| compound | symmetry | case | method | result | experiment |
|---|---|---|---|---|---|
| monoclinic Mg2AlTaN4 | P2/c | - | DFT-HSE06 | computed energy band gap 2.63 eV | - |
| orthorhombic Cs2RhH5 | Cmcm | - | DFT-r2SCAN | mean atomic volume 23.0 Å³/atom | - |
| hexagonal ScCo3BeB | P6/mmm | - | DFT-r2SCAN | mean atomic volume 10.9 Å³/atom | - |
| B2 YZn | Pm-3m | - | DFT-r2SCAN | bulk modulus 66 GPa | bulk modulus = 62 GPa |
| rhombohedral MgTi2SnO6 | R-3 | - | DFT-r2SCAN | modulus of elasticity in shear 29 GPa; Young's modulus E 71 GPa | - |
| triclinic C2NS2Br3 | P-1 | - | r²SCAN+D4 | mean atomic volume 23.6 Å³/atom | - |
| rock-salt CrN | - | ISPIN = 1 | DFT-PBE | mean atomic volume 8.3 Å³/atom | CrN (Fm-3m): volume = 8.92 Å³/atom (diffraction) |
| monoclinic LuOCl | C2/m | - | DFT-r2SCAN | net spin moment 0.00 μ_B/atom | - |
| trigonal RbNiFeCl6 | P312 | - | DFT-r2SCAN | conduction band edge spin splitting 4.04 eV | - |
| triclinic NbBr5 | P-1 | - | HSE06+D3 | computed smallest direct band-gap energy Eg,dir 2.54 eV; D_calc 4.57 g/cc; energy relative to competing phases -98 meV/atom | NbBr5 (orthorhombic): density = 4.36 g/cm³ (directly measured density) |
| trigonal Mn3Ta6O11 | P-3m1 | - | r²SCAN+U | computed energy band gap 0.75 eV | - |
| orthorhombic MgMoTeO6 | P21212 | - | DFT-PBE | heat of formation -1.86 eV atom⁻¹ | - |